DFT results

Formula & Space group & Method & Result & expt. \\
\hline
Mo$_{2}$S$_{3}$ & P2$_{1}$/m & vdW-DF-cx & a-axis length 6.074 Å; lattice parameter b 3.167 Å; lattice parameter c 8.569 Å; angle between the a and c axes 102.61 ° & - \\
SrB4O7 & Pmn21 & LDA & a-axis length 10.598 Å; lattice parameter b 4.376 Å; lattice parameter c 4.187 Å & a = 10.706, b = 4.431, c = 4.237 Å (diffraction, on the paper's own axes) \\
scheelite-type MoPbO$_{4}$ & - & vdW-DF-cx & a-axis length 5.438 Å; lattice parameter c 12.035 Å & a = 5.435, c = 12.11 Å (wulfenite) \\
Cu2CdSiS4 & Pmn21 & PBE & a-axis length 7.667 Å; lattice parameter b 6.503 Å; lattice parameter c 6.287 Å & a = 7.609, b = 6.481, c = 6.249 Å (single crystal, 296 K, single-crystal XRD, on the paper's own axes) \\